First-principles data

LiSc(CN2)2 (space group C2/m) was studied in PBEsol, where its enthalpy of formation equals -0.76 eV/atom.
LiMg4Au5Ge5 (space group P6_3mc) was studied in r2SCAN, where its magnetic moment per atom equals 0.00 μB/atom.
NaCd2SbTe (space group P3m1) was studied in r2SCAN, where its volume equals 30.4 Å³/atom.
YZn2 (space group Imma) was studied in r2SCAN, where its intrinsic resistivity at 300 K equals 31.9 μΩ-cm.
Cs2Se3S2 (space group P2_12_12_1) was studied in r2SCAN+rVV10, where its enthalpy of formation equals -0.72 eV/atom.
Within r2SCAN+rVV10, WOSF (space group C2) is found to have an enthalpy of formation of -1.92 eV/atom.
Within r2SCAN, Sc3PtBe3Si2 (space group P-62m) is found to have a volume of 14.9 Å³/atom.
Within r2SCAN, LiCdZn (space group P3m1) is found to have a solar absorptance αs (flat surface) of 27 %, a negative of the ratio of the real to the imaginary part of the permittivity at 300 nm of 2.24, a reflectance R at λ = 300 nm of 79 %, a visible light transmittance of a film 10 nm thick of 26 % and a reflectance contrast between polarisations at 300 nm of 10 points.
ScZrZn2 (space group Fm-3m) was studied in PBEsol, where its magnetic moment per atom equals 0.00 μB/atom.
thorium disulfide (space group Fm-3m) was studied in PBEsol, at 300 K with vibrations, where its V(300 K) from PBEsol including phonons equals 24.10 Å³/atom. Experiment gives ThS2 (Pnma) a volume of 22.29 Å³/atom (diffraction).
Within r2SCAN+rVV10, VO2F (space group P21/m) is found to have a magnetic moment per atom of 0.00 μB/atom.
Within PBE0, LuGeF7 (space group P2_1/c) is found to have a calculated min. direct gap of 9.20 eV and a theoretical density of 5.44 g/cc.
germanium telluride (space group P6_3mc) was studied in r2SCAN+rVV10, where its enthalpy of formation equals -0.02 eV/atom. As measured, GeTe (R3m) has a formation enthalpy of -33.5 kJ/mol, or -0.174 eV/atom.
LaAuO2 (space group R-3m) was studied in r2SCAN, where its volume equals 19.5 Å³/atom.
Within r2SCAN, TlP2ON3 (space group Ima2) is found to have a theoretical density of 5.69 g/cc, an E_hull (compound itself excluded from the hull) of 16 meV atom⁻¹ and an atomization energy per atom of 4.53 eV/atom.
AcCoN3 (space group C2/m) was studied in r2SCAN, where its magnetic moment per atom equals 0.00 μB/atom.
Within HSE06, dolomite-type barium titanium borate (space group R-3) is found to have an ion-clamped dielectric constant of 3.51, a lowest optical phonon frequency ω_opt(Γ) of 91 cm⁻¹ and a frequency of the highest optical mode at the Γ point (LO–TO splitting included) of 1425 cm⁻¹.
MoAlSi (space group Fdd2) was studied in r2SCAN, where its volume equals 14.2 Å³/atom.
Within r2SCAN+D4, ZnSbAs (space group Pna2_1) is found to have a calculated band gap Eg of 0.57 eV.
Within r2SCAN+rVV10, RbNaF2 (space group R-3m) is found to have a theoretical density of 3.70 g/cc, an E_hull (compound itself excluded from the hull) of 68 meV atom⁻¹ and an atomization energy per atom of 3.81 eV/atom.
Within r2SCAN+rVV10, Rb2Na2BaP2 (space group P2_1/m) is found to have an enthalpy of formation of -0.60 eV/atom.
Within HSE06, BaHgO2 (space group P-6m2) is found to have a magnetic moment per atom of 0.00 μB/atom.
Sr2ZnMoO6 (space group I4/m) was studied in r2SCAN with independent particles and HSE06's gap, at 589 nm, where its birefringence at 589 nm (if below the direct band gap) equals 0.009 and its index of refraction at λ = 589 nm (if hν is below the direct bandgap) equals 2.31.
InSnCl3 (space group Cmc21) was studied in r2SCAN+rVV10 with independent particles and HSE06's gap, at 589 nm, where its birefringence at 589 nm (if below the direct band gap) equals 0.023 and its index of refraction at λ = 589 nm (if hν is below the direct bandgap) equals 2.41.
Within r2SCAN+U+rVV10, Sr3NiO4 (space group Immm) is found to have a volume of 14.7 Å³/atom.
Li4SrP2 (space group P63/mmc) (temperature: 600, bands: hse06, doping: 20) was studied in Boltzmann transport at a constant relaxation time (r2SCAN's bands fitted to HSE06's, with spin-orbit coupling), where its thermopower at 600 K for electron doping of 10²⁰ cm⁻³ within the constant scattering time approximation equals -253 μV K⁻¹, its transport effective mass of electrons for n = 10²⁰ cm⁻³ at 600 K equals 0.72 mₑ, its n-type Fermi surface complexity factor Nv*K* at 10²⁰ cm⁻³ and 600 K equals 3.4, its power factor S²σ at optimal electron doping at 600 K for a relaxation time of 10 fs equals 32.1 μW/(cm K²), its doping-optimised n-type power factor along the most favourable axis at 600 K for a 10 fs scattering time equals 52.4 μW/(cm K²) and its best-to-worst-axis S²σ ratio at 600 K, at the electron concentration that maximises the best-axis S²σ equals 2.4.
Ca2ScAsS2 (space group I4/mmm) was studied in HSE06, where its calculated band gap Eg equals 0.51 eV.
Within r2SCAN, ScFeB2 (space group Pnma) is found to have a magnetic moment per atom of 0.27 μB/atom.
Hf6OsAl2 (space group P-62m) was studied in r2SCAN, where its volume equals 20.0 Å³/atom.
BaPd2Sb2 (space group I4/mmm) was studied in r2SCAN+rVV10, where its theoretical density equals 8.02 g/cc, its E_hull (compound itself excluded from the hull) equals 12 meV atom⁻¹, its atomization energy per atom equals 4.20 eV/atom and its DOS at the Fermi level equals 0.39 per eV per atom.
Within r2SCAN, CaBN (space group Cmcm) is found to have an enthalpy of formation of -1.03 eV/atom.
Within r2SCAN, Ti4In2CN (space group P-3m1) is found to have a volume of 14.7 Å³/atom.